Calculated properties

We ran GGA-PBEsol on Zr6NiTe2 in P-62m and found that its formation energy is -0.66 eV/atom. When ordered Mg₀.₅Zn₀.₅O in P3m1 is calculated with GGA-PBEsol, the lattice constant a is 3.265 Å, the lattice constant c is 5.124 Å, the density is 4.271 g/cm³ and the mean distance to the nearest neighbour is 1.971 Å. When Nb₂Mo₂Ge₃Si₅ in Amm2 is calculated with GGA-PBEsol, the formation energy is -0.45 eV/atom. We ran GGA-PBE on BaCaHf₂O₆ in P4/mmm and found that its volume is 14.2 Å³/atom. When trirutile-type Li₂TiF₆ is calculated with GGA-PBE, the calculated smallest direct gap is 4.602 eV. When BaSrHf2O6 in P4/mmm (-2% uniaxial strain along [010]) is calculated with GGA-PBE, the volume is 14.4 Å³/atom. When MnFe2Pt4Ni5 in P4mm (+3% uniaxial strain along [001], other dimensions held) is calculated with GGA-PBEsol, the net magnetic moment is 1.17 μB/atom. We ran LDA (VWN) on Ti2TaCo3 in Cm and found that its calculated band gap is 0.00 eV. We ran PBE+D3(BJ) on α-Hg₃S₂Cl₂ (under an applied pressure of 4 GPa) and found that its lowest optical phonon at the zone centre (negative if imaginary) is 37.24 cm⁻¹. We ran PBE+U on Gd₄Ir₉Ge₅ in R3̄m and found that its lattice constant a is 5.598 Å and its lattice constant c is 35.43 Å. We ran PW91 on Hg₂Zn₂SeSTe₂ in P3m1 (ε_[0001] = +3%, uniaxial) and found that its calculated band gap is 0.00 eV. We ran r2SCAN+rVV10 on Mo₃ReS₈ in P6̄m2 (remark: doubtful: it includes the strain energy of another functional's geometry) and found that its formation energy is -0.88 eV/atom. We ran GGA-PBE on ordered Hf₀.₄Zr₀.₆N in R3̄m and found that its lattice constant a is 3.236 Å, its lattice constant c is 39.64 Å, its density is 9.711 g/cm³, its mean distance to the nearest neighbour is 2.276 Å, its shortest distance from Zr to its first shell of neighbours is 2.291 Å and its longest distance from Zr to its first shell of neighbours is 2.318 Å. We ran GGA-PBEsol on RuNiGeSi in Pmn21 (-1% uniaxial strain along [100]) and found that its energy relative to the unstrained cell is 0.835 meV/atom and its uniaxial stress, positive in tension is -1.863 GPa. When NbSSe in P3̄m1 is calculated with PBE+D3(BJ), the formation energy is -1.02 eV/atom. We ran GGA-PBEsol on Ga₂BAl₃N₆ in P31m ((0001)-plane biaxial strain: +2%) and found that its calculated smallest direct gap is 2.968 eV. When W₂Ru₃ in R3̄m is calculated with PET-OMat-S (machine-learned potential) (remark: without LO-TO splitting), the highest zone-center phonon frequency is 182 cm-1. When TiRuAgAl in F4̄3m is calculated with PET-OMAD-S (machine-learned potential), the bulk modulus is 166 GPa. When Ta₃Ge₅ in Pmmm is calculated with GGA-PBEsol, the volume is 16.9 Å³/atom. When beta-Si₃N₄ (-2.4% (0001) biaxial strain, out-of-plane dimension fixed) is calculated with GGA-PBEsol (remark: without LO-TO splitting), the highest zone-center phonon frequency is 1093 cm-1. Experimentally, unstrained Si3N4 (P63/m) has a highest zone-centre phonon of 1047 cm⁻¹ (Raman). When wurtzite GaN ((0001)-plane biaxial strain: +1.5%) is calculated with r²SCAN, the volume is 11.9 Å³/atom. As measured, unstrained GaN (P63mc) has a volume of 11.52 Å³/atom (diffraction). When Pb₂HfSnO₆ in Pmm2 is calculated with GGA-PBE, the formation energy is -1.92 eV/atom. We ran DFT-LDA on NbS₂ in P3̄m1 (with the lattice vectors of PtS₂) and found that its elastic constant C44 is 106.4 GPa. We ran r2SCAN+rVV10 on GaB₂As₂P in Amm2 and found that its formation energy is 0.27 eV/atom.